compound, symmetry, theory, atomic volume [Å3/atom], experiment
Ni4CrGeO8, F-43m, PBE+U, 10.3, -
beta-GaAlO3, C2/m, SevenNet-0 (machine-learned potential), 10.2, -
SnCu, R3̄m, PET-OMAD-S (machine-learned potential), 18.2, SnCu (P63/mmc): volume 19.33 Å³/atom (diffraction)
Nb₂Ti₂CN, Pm, MACE-MPA-0 (machine-learned potential), 13.3, -